cubic Ag2O (Pn-3m) | PBEsol | mean atomic volume 17.3 A^3/atom [experimental value: volume = 17.50 Å³/atom (diffraction)]
CSi7 (Amm2, orthorhombic), As atom occupying a C lattice site (As_C), site fraction 1/4 | GFN1-xTB (tight binding) | density of electronic states g(E) within roughly 0.4 eV on either side of the Fermi level 0.147 states/eV per atom
ordered InP0.25As0.25Sb0.5 (P3m1, trigonal), neutral antisite Sb on the P sublattice (Sb_P), biaxially strained by -0.75% in the (0001) plane (ordered-cell indices), supercell of 32 atoms, chemical potentials of the pure elements | r2SCAN+rVV10 (remark: doubtful: it includes the strain energy of another functional's geometry) | energy of formation 0.26 eV
GaRu2P (P21, monoclinic), (1 0 0)-oriented surface, 14.1-Å-thick slab | r²SCAN | γ_surf 2.14 J m⁻²
GeP3 (R-3m, rhombohedral), (10-11)-oriented surface, 5.1-Å-thick slab | PBEsol | density of electronic states g(E) within roughly 0.2 eV on either side of the Fermi level 0.221 states/eV per atom
PtS2 (Pnnm, orthorhombic), (0 0 1)-oriented surface, 5.5-Å-thick slab | PBEsol | work function φ 5.08 eV
SnSi3 (P3m1) | PET-OMAD-S (machine-learned potential) | formation energy from the elements 0.13 eV/atom
ordered Ta0.2Nb0.8N (I4/m, tetragonal), (0 0 1)-oriented surface, 8.7-Å-thick slab | PBE (remark: doubtful: it includes the strain energy of another functional's geometry) | γ_surf 1.08 J m⁻²
Si9Ge3N16 (P1), neutral N vacancy (site 7 of 16), 28-atom cell | PBE | total spin moment per cell 1 μB | largest on-site spin moment 0.162 μB
ordered Cs0.5Rb0.5InTe2 (C2, monoclinic), As atom occupying a Te lattice site (As_Te) (site 2 of 2), site fraction 1/16 | PBEsol | lattice constant a 8.633 Å | b lattice parameter 12.23 Å | lattice parameter c 7.039 Å | mean dopant-site bond length (CN = 2) 2.644 Å | relative change in volume per atom -1.791 %
WNb (Pm-3m, cubic) | PET-OMat-S (machine-learned potential) | mean atomic volume 17.1 A^3/atom
ordered Ti0.5Zr0.5SSe (P-3m1, trigonal), neutral Se vacancy (V_Se), 24-atom supercell | rev-vdW-DF2 | density of electronic states g(E) within roughly 0.4 eV on either side of the Fermi level 0.528 states/eV per atom